DFT results

[DFT-r2SCAN] barium manganese niobate (space group #164): maximum magnetic moment on an individual atom = 4.17 Bohr magnetons, J_s = 0.00 T, E(lowest non-FM order) − E(FM) = -7 meV per magnetic atom; vs lab value: ordered moment 4.91 μB (for Mn, 1.5 K, neutron powder diffraction), saturation moment per atom 0.3267 μB (polycrystal, in a saturating field, 1.5 K, dc magnetization up to 35 T)
[DD-r2SCANH with spin-orbit coupling] SrSnGeO5 (space group #15): energy by which the lowest direct gap exceeds the band gap with the DD-r2SCANH functional = 0.08 eV
[r2SCAN+U] cobalt antimonate (space group #136): net magnetization = 0.00 Bohr magnetons per atom
[DFT-r2SCAN] scandium nickel boride Sc2Ni3B6 (space group #65): crystal density = 5.21 g cm⁻³, decomposition energy (negative if stable) = 10 meV per atom, crystal binding energy relative to isolated atoms = 6.00 eV atom⁻¹, N(E_F) = 0.40 per eV per atom
[r2SCAN+U] Ba2MnTeO6 (space group #225): crystal density = 6.59 g cm⁻³, decomposition energy (negative if stable) = -52 meV per atom
[DFT-r2SCAN] triclinic silver dimolybdate, (110) facet: surface energy σ = 0.21 J/m²
[DFT-r2SCAN] intermetallic Li8CaCd4 (space group #139): crystal density = 3.32 g cm⁻³, decomposition energy (negative if stable) = 25 meV per atom, crystal binding energy relative to isolated atoms = 1.65 eV atom⁻¹, N(E_F) = 0.44 per eV per atom
[r2SCAN+U] Sr2ZnTeO6 (space group #148): net magnetization = 0.00 Bohr magnetons per atom
[r2SCAN's bands fitted to HSE06's (with spin-orbit coupling)] silver copper aluminum sulfide AgCuAl2S4 (space group #82), temperature: 600, bands: hse06, carriers: holes, doping: 19: energy gap E_g of the band structure used, at the HSE06+SOC level = 3.03 eV
[r2SCAN, with independent particles] Fe5Si3 (space group P63/mcm): film k at 248 nm = 1.66, refractive index n of the film at 248 nm = 2.53
[r2SCAN+rVV10] Y6Ir5 (space group C2/m): B_0 = 93 GPa
[Boltzmann equation in the hybrid HSE06] lanthanum silver oxide LaAgO2 (space group #166): relative coherence contribution to the lattice thermal conductivity at 300 K (BTE, HSE06) = 0.81 %, ratio of κ_L along the most conductive direction to that along the least conductive at 300 K (Boltzmann transport, HSE06) = 1.65, LTC in the most thermally resistive direction at 300 K from the phonon Boltzmann equation at the HSE06 level = 11.25 W/(m·K), mean phonon Γ/ω (HSE06, 300 K) = 2.3 %, average lattice thermal conductivity at 300 K (HSE06) = 13.69 W/(m·K)
[r2SCAN+rVV10] strontium calcium fluoride SrCaF4 (space group #36): crystal density = 3.63 g cm⁻³, decomposition energy (negative if stable) = 123 meV per atom, crystal binding energy relative to isolated atoms = 5.43 eV atom⁻¹
[PBEsol, with HSE06's band energies] Al5As3Se3 (space group #8), carriers: both: electron mobility along the highest-mobility axis (full matrix elements) = 260 cm²/Vs, product of the electron mobility and the 3/2 power of the relative DOS effective mass = 62 cm²/Vs, electron momentum scattering time = 44 fs, absolute value of the Seebeck coefficient S at n = 10¹⁸ cm⁻³ (n-type, same model) = 360 μV K⁻¹, percentage of n-type resistivity due to acoustic-phonon scattering, rounded to the nearest 5% = 5 %, electron density-of-states effective mass (HSE06) = 0.46 m0
[vdW-DF-cx] ditungsten trinitride (space group #194): computed electronic band gap = 0.00 eV
[G0W0 from r2SCAN, before the exciton] Ruddlesden-Popper Sr2TiO4 (space group I4/mmm): computed QP gap E_g (G₀W₀, no e–h interaction) = 4.03 eV
[DFT-r2SCAN] niobium telluride Nb2Te (space group #129): B_0 = 55 GPa
[r2SCAN+rVV10] Li2ZrCl6 (space group P-31m): heat of formation = -2.17 eV atom⁻¹
[HSE06 with spin-orbit coupling where it matters, at 300 K] silver cadmium indium sulfide AgCdInS3 (space group #8): density of states effective mass of holes calculated with the HSE06 hybrid functional = 2.68 m0
[DFT-r2SCAN] Bi3(TeO6)(BO3) (space group #173): crystal density = 7.67 g cm⁻³, decomposition energy (negative if stable) = -25 meV per atom, crystal binding energy relative to isolated atoms = 4.47 eV atom⁻¹
[DFT-HSE06] B6P (space group R-3m): computed electronic band gap = 3.22 eV; vs lab value: band gap 3.3 eV (300 K, indirect)
[G0W0 from r2SCAN] titanium tin nitride Ti2SnN (space group #194): G0W0 electron lifetime at 2 eV = 3.8 fs, electron IMFP at 2 eV (G0W0) = 1.1 nm, electron IMFP at 5 eV (G0W0) = 0.59 nm, quasihole lifetime at 2 eV from one-shot GW = 5.4 fs, hole λ_inel (2 eV, G₀W₀) = 2.1 nm
[time-dependent r2SCAN] thallium manganese sulfide TlMn2S4 (space group #10): main EELS peak energy (TDDFT) = 20.2 eV
[DFT-HSE06] Ca2AlPN4 (space group #59): heat of formation = -1.09 eV atom⁻¹
[strained cells' stresses (r2SCAN+rVV10)] potassium silver zirconium telluride KAgZrTe3 (space group #11): longitudinal (P-wave) modulus fed into AMSET = 50 GPa
[DFT-r2SCAN] calcium niobium oxide Ca3Nb2O8 (space group #88): B_0 = 123 GPa
[r2SCAN+rVV10] barium arsenide Ba2As (space group #139): crystal density = 5.23 g cm⁻³, decomposition energy (negative if stable) = 65 meV per atom, N(E_F) = 0.488 per eV per atom
[r2SCAN+U] LiFeMoO4Cl (space group #11): crystal density = 3.47 g cm⁻³, decomposition energy (negative if stable) = 0 meV per atom
[DFT-r2SCAN] scandium bismuth selenide Sc5Bi4Se (space group #12): net magnetization = 0.00 Bohr magnetons per atom
[r2SCAN+U] titanium vanadium oxide TiV2O4 (space group #227) (remark: without scattering by spins): BTE-calculated LTC along the a axis at 300 K using r2SCAN+U = 29.85 W/(m·K), lattice contribution to the thermal conductivity along b at 300 K (Peierls–Boltzmann equation, r2SCAN with a Hubbard U correction) = 29.85 W/(m·K), c-axis lattice thermal conductivity at 300 K from the Boltzmann transport equation with r2SCAN+U = 29.85 W/(m·K), lattice thermal conductivity along the most conductive direction at 300 K (BTE, r2SCAN+U) = 29.85 W/(m·K), average lattice thermal conductivity of the isotopically pure crystal at 300 K (BTE, r2SCAN+U) = 30.00 W/(m·K)
[r2SCAN+rVV10] palladium tin selenide PdSnSe2 (space group #31): shear modulus of elasticity = 32 GPa, Young's modulus (Y) = 84 GPa
[DFT-r2SCAN] indium titanium nitride InTi4N3 (space group #194): lowest Drude plasma frequency in any crystal direction = 1.64 eV, max. eigenvalue of the ω_p tensor = 1.90 eV, plasma energy along the a direction = 1.64 eV, intraband plasma frequency for b-axis polarisation = 1.64 eV, Drude plasma frequency for E ∥ c = 1.90 eV, rms electron velocity at the Fermi level = 2.50 10⁵ m/s